DFT results

According to DFT (r2SCAN), monoclinic Al6As6O23 in No. 6 (treated as non-magnetic) has a volume of 9 Å³/atom. At the r2SCAN+rVV10 level, La3BiO in Pm-3m shows a volume of 26 Å³/atom. At the DFT (r2SCAN) level, orthorhombic ScFeSi in No. 62 shows a volume of 15 Å³/atom. At the r2SCAN+rVV10 level, KMo2SbSe in P-6m2 shows a volume of 29 Å³/atom. According to DFT (PBEsol), trigonal Hf4AgB6Bi in No. 156 has a volume of 13 Å³/atom. As measured, CaB6 (Pm-3m) has a volume of 10.17 Å³/atom (diffraction). According to DFT (r2SCAN), CaB6 in Pm-3m has a volume of 10 Å³/atom. At the r2SCAN+rVV10 level, hexagonal Hf4In3AlC2 in No. 187 shows a volume of 19 Å³/atom. According to DFT (r2SCAN), tetragonal Zr5RuSb2 in No. 140 has a volume of 22 Å³/atom. According to r2SCAN+rVV10, LiAsTeO6 in P-31c has a volume of 11 Å³/atom. At the DFT (r2SCAN) level, Li2Al2VO5 in P-1 shows a volume of 8 Å³/atom. According to DFT (PBEsol), orthorhombic LuCoAl in No. 62 has a volume of 17 Å³/atom. At the DFT (PBEsol) level, cubic NaCuS in No. 198 shows a volume of 18 Å³/atom.